Simulation summary

With r²SCAN, we obtain for CrAl₃ (space group No. 139) a largest local moment of 2.74 μB, a J_s of 0.00 T, an absolute spin polarisation at the Fermi level of 0.00 % and an energetic preference for ferromagnetism over the lowest-lying alternative ordering of -198 meV per magnetic atom.

With r2SCAN+U, we obtain for Magnéli phase V₅O₉ a largest local moment of 1.42 μB, a J_s of 0.58 T, an absolute spin polarisation at the Fermi level of 100 % and an energetic preference for ferromagnetism over the lowest-lying alternative ordering of 10 meV per magnetic atom.

Calculations on Fe₈Co₂Si (space group No. 166) with r²SCAN yield a largest local moment of 2.84 μB, a J_s of 2.19 T, an absolute spin polarisation at the Fermi level of 33 % and an energetic preference for ferromagnetism over the lowest-lying alternative ordering of 49 meV per magnetic atom.

Calculations on Pd3Pt4 (space group Immm) with r²SCAN (remark: the magnetic order is undecided) yield a largest local moment of 0.44 μB, a J_s of 0.29 T, an absolute spin polarisation at the Fermi level of 31 % and an energetic preference for ferromagnetism over the lowest-lying alternative ordering of 3 meV per magnetic atom.

Calculations on Sc₃VO₆ (space group No. 148) with r²SCAN (remark: the magnetic order is undecided) yield a largest local moment of 1.51 μB, a J_s of 0.20 T and an energetic preference for ferromagnetism over the lowest-lying alternative ordering of 0.0 meV per magnetic atom.

Calculations on C15 YFe₂ with BEEF-vdW yield a largest local moment of 2.28 μB, a J_s of 0.84 T, an absolute spin polarisation at the Fermi level of 52 % and an energetic preference for ferromagnetism over the lowest-lying alternative ordering of 90 meV per magnetic atom. In the lab, it shows an ordered moment of 1.77 μB (cubic, for Fe, from net magnetization and neutron Y moment) and a saturation moment per atom of 0.9667 μB (4.2 K, saturation magnetization).

Calculations on MnPd₂ (space group No. 65) with r²SCAN yield a largest local moment of 4.16 μB, a J_s of 0.00 T, an absolute spin polarisation at the Fermi level of 0.00 % and an energetic preference for ferromagnetism over the lowest-lying alternative ordering of -58 meV per magnetic atom. Measurements on MnPd2 (orthorhombic, Pnma) find an ordered moment of 4 μB (powder, for Mn, sample with 32 at% Mn, neutron diffraction).

With r²SCAN, we obtain for Ca7TiRu16O48 (space group P31m) (remark: the magnetic order is undecided) a largest local moment of 1.42 μB, a J_s of 0.05 T and an energetic preference for ferromagnetism over the lowest-lying alternative ordering of -113 meV per magnetic atom.

With r²SCAN, we obtain for GdTh₅ (space group No. 65) a largest local moment of 7.40 μB, a J_s of 0.00 T, an absolute spin polarisation at the Fermi level of 0.00 % and an energetic preference for ferromagnetism over the lowest-lying alternative ordering of -23 meV per magnetic atom.

Calculations on inverse spinel magnesium ferrite (space group No. 91) with r2SCAN+U yield a largest local moment of 3.93 μB, a J_s of 0.00 T and an energetic preference for ferromagnetism over the lowest-lying alternative ordering of -220 meV per magnetic atom. Experiment gives MgFe2O4 (magnesioferrite, Fd-3m) a saturation magnetisation of 0.138 T. Experiment gives MgFe2O4 (spinel, Fd-3m) an ordered moment of 2.48 μB (for Fe, Fe3+ on octahedral B site, 14 mol% Mg on A sites, neutron diffraction).

Calculations on Cu₂₄Ti₃Mo₄TcSe₃₂ (space group No. 121) with r²SCAN yield a largest local moment of 0.94 μB, a J_s of 0.02 T, an absolute spin polarisation at the Fermi level of 99 % and an energetic preference for ferromagnetism over the lowest-lying alternative ordering of 14 meV per magnetic atom.

With HSEsol, we obtain for Sr2NiUO6 (space group P21/c) (remark: the magnetic order is undecided) a largest local moment of 1.69 μB and a J_s of 0.00 T.

Calculations on honeycomb sodium iridate with r²SCAN (remark: the magnetic order is undecided) yield a largest local moment of 0.45 μB, a J_s of 0.00 T, an absolute spin polarisation at the Fermi level of 0.00 % and an energetic preference for ferromagnetism over the lowest-lying alternative ordering of -1 meV per magnetic atom. In experiments on it, the ordered moment is 0.22 μB (for Ir, zigzag order, neutron diffraction).

Calculations on Fe15O16 (space group P1) with r2SCAN+U yield a largest local moment of 3.94 μB, a J_s of 0.14 T and an energetic preference for ferromagnetism over the lowest-lying alternative ordering of -58 meV per magnetic atom.

Calculations on ZrNi₄Sn (space group No. 216) with r²SCAN (remark: the magnetic order is undecided) yield a largest local moment of 0.21 μB, a J_s of 0.09 T, an absolute spin polarisation at the Fermi level of 24 % and an energetic preference for ferromagnetism over the lowest-lying alternative ordering of 3 meV per magnetic atom.

Calculations on MnSn(BO3)2 (space group R-3) with r2SCAN+U yield a largest local moment of 4.33 μB, a J_s of 0.00 T and an energetic preference for ferromagnetism over the lowest-lying alternative ordering of -1 meV per magnetic atom. Experimentally, it has a saturation moment per atom of 0.502 μB (powder, in a saturating field, 1.8 K, saturation magnetization in fields up to 14 T).

Calculations on MnRh₅ (space group No. 65) with r²SCAN yield a largest local moment of 3.68 μB, a J_s of 0.28 T, an absolute spin polarisation at the Fermi level of 25 % and an energetic preference for ferromagnetism over the lowest-lying alternative ordering of 40 meV per magnetic atom.

Calculations on Gd₃RuO₇ (space group No. 36) with r²SCAN (remark: the magnetic order is undecided) yield a largest local moment of 6.87 μB, a J_s of 0.56 T and an energetic preference for ferromagnetism over the lowest-lying alternative ordering of -12 meV per magnetic atom.

Calculations on double perovskite La₂MgMnO₆ with r2SCAN+U yield a largest local moment of 2.57 μB, a J_s of 0.00 T and an energetic preference for ferromagnetism over the lowest-lying alternative ordering of -3 meV per magnetic atom.

With r²SCAN, we obtain for Y₇Al₂Te₂ (space group No. 44) a largest local moment of 0.21 μB, a J_s of 0.00 T, an absolute spin polarisation at the Fermi level of 0.00 % and an energetic preference for ferromagnetism over the lowest-lying alternative ordering of -12 meV per magnetic atom.

Calculations on caesium ruthenate (space group No. 62) with r2SCAN+rVV10 yield a largest local moment of 0.79 μB, a J_s of 0.00 T and an energetic preference for ferromagnetism over the lowest-lying alternative ordering of -3 meV per magnetic atom.

Calculations on Sr₂Cr₃As₂O₂ (space group No. 139) with r²SCAN yield a largest local moment of 3.13 μB, a J_s of 0.00 T, an absolute spin polarisation at the Fermi level of 0.00 % and an energetic preference for ferromagnetism over the lowest-lying alternative ordering of -205 meV per magnetic atom. As measured, Sr2Cr3As2O2 (I4/mmm) has an ordered moment of 3.34 μB (for Cr, neutron powder diffraction).

Calculations on GdPdZn (space group No. 189) with r²SCAN (remark: the magnetic order is undecided) yield a largest local moment of 7.12 μB, a J_s of 0.00 T, an absolute spin polarisation at the Fermi level of 0.00 % and an energetic preference for ferromagnetism over the lowest-lying alternative ordering of -1 meV per magnetic atom.

With GGA-PBEsol, we obtain for MnGa₂ (space group No. 123) (remark: the magnetic order is undecided) a largest local moment of 1.40 μB, a J_s of 0.31 T, an absolute spin polarisation at the Fermi level of 6 % and an energetic preference for ferromagnetism over the lowest-lying alternative ordering of 3 meV per magnetic atom.

With r2SCAN+rVV10, we obtain for CaCo2AsN (space group Cmcm) a largest local moment of 1.22 μB, a J_s of 0.00 T, an absolute spin polarisation at the Fermi level of 0.00 % and an energetic preference for ferromagnetism over the lowest-lying alternative ordering of -47 meV per magnetic atom.

Calculations on Lu17Al6TaO36 (space group P1) with r²SCAN (remark: the magnetic order is undecided) yield a largest local moment of 0.74 μB, a J_s of 0.03 T and an energetic preference for ferromagnetism over the lowest-lying alternative ordering of -0.4 meV per magnetic atom.

With r²SCAN, we obtain for MnFe₃Al₄ (space group No. 139) a largest local moment of 3.19 μB, a J_s of 0.65 T, an absolute spin polarisation at the Fermi level of 30 % and an energetic preference for ferromagnetism over the lowest-lying alternative ordering of -90 meV per magnetic atom.

With r²SCAN, we obtain for Zr15VO32 (space group P1) (remark: the magnetic order is undecided) a largest local moment of 0.80 μB, a J_s of 0.02 T and an energetic preference for ferromagnetism over the lowest-lying alternative ordering of 0.0 meV per magnetic atom.

With r²SCAN, we obtain for manganese disilicide (space group No. 123) a largest local moment of 0.78 μB, a J_s of 0.00 T, an absolute spin polarisation at the Fermi level of 0.00 % and an energetic preference for ferromagnetism over the lowest-lying alternative ordering of -13 meV per magnetic atom.

With r²SCAN, we obtain for NbSi₁₅B₈P₈ (space group No. 5) (remark: the magnetic order is undecided) a largest local moment of 0.38 μB, a J_s of 0.02 T and an energetic preference for ferromagnetism over the lowest-lying alternative ordering of -2 meV per magnetic atom.

With r²SCAN, we obtain for CoOs7 (space group P-6m2) a largest local moment of 0.86 μB, a J_s of 0.00 T, an absolute spin polarisation at the Fermi level of 0.00 % and an energetic preference for ferromagnetism over the lowest-lying alternative ordering of -7 meV per magnetic atom.

Calculations on ScNb₂O₆ (space group No. 14) with r²SCAN (remark: the magnetic order is undecided) yield a largest local moment of 0.22 μB, a J_s of 0.10 T, an absolute spin polarisation at the Fermi level of 70 % and an energetic preference for ferromagnetism over the lowest-lying alternative ordering of 2 meV per magnetic atom.